Calculated properties

We ran DFT (PBEsol) on Cd4SSe3 (Pmmm) and found that its unit cell dimension a is 3.932 angstrom, its cell parameter along the b axis is 5.579 angstrom, its c-axis length is 7.885 angstrom, its ρ is 6.898 g/cm^3 and its mean distance to the closest neighbouring atom is 2.759 angstrom.
When RuCo3Si4 (R3) (+2% biaxial strain in the (0001) plane) is calculated with DFT-LDA, the density of states within about 0.2 eV of the Fermi energy is 0.736 states/eV per atom and the maximum spin magnetic moment on a single atom is 0.001 μ_B.
We ran DFT (PBEsol) on clinoenstatite (MgSiO3) (P21/c) and found that its cell volume per atom is 10.4 Å³ per atom. In experiments on MgSiO3 (P21/c), the volume is 10.46 Å³/atom (diffraction).
When orthorhombic KScZr2O6 (Amm2) is calculated with DFT (PBEsol), the cell volume per atom is 13.8 Å³ per atom.
When trigonal AlCu2InO4 (P-3m1) is calculated with MACE-MPA-0 (machine-learned potential), the formation energy from the elements is -1.64 eV/atom.
When tetragonal AgCuGa2Se4 (I-4) (at a pressure of 6 GPa) is calculated with HSE06 hybrid DFT, the computed E_g is 1.55 eV.
We ran DFT (PBEsol) on monoclinic Sn3SiO8 (P2) and found that its ρ is 6.551 g/cm^3, its mean distance to the closest neighbouring atom is 1.901 angstrom, its unit cell dimension a is 4.586 angstrom, its cell parameter along the b axis is 5.592 angstrom, its c-axis length is 5.065 angstrom and its conventional unit-cell parameter β is 91.87 deg.
We ran r2SCAN meta-GGA on La2AlLuO6 (Pm) (remark: doubtful) and found that its directionally averaged hole effective mass (harmonic mean) is 2.671 m₀.
When tetragonal GeO2 (I4/m) is calculated with PBE+D3 (remark: doubtful: it includes the strain energy of another functional's geometry), the energy relative to the rutile phase is 61.10 meV/atom.
We ran PBE0@PBE on orthorhombic Cs2Pb2Cl5Br (Cmmm) (+1.5% shear, axes [010] and [100]) and found that its computed E_g is 3.27 eV.
We ran DFT (PBEsol) on trigonal Sn2Mo2SSe7 (P3m1) and found that its computed E_g is 0.00 eV.
We ran PET-MAD-S 1.6 (machine-learned potential) on CdBeSSe (Pmm2) and found that its formation energy from the elements is -0.87 eV/atom.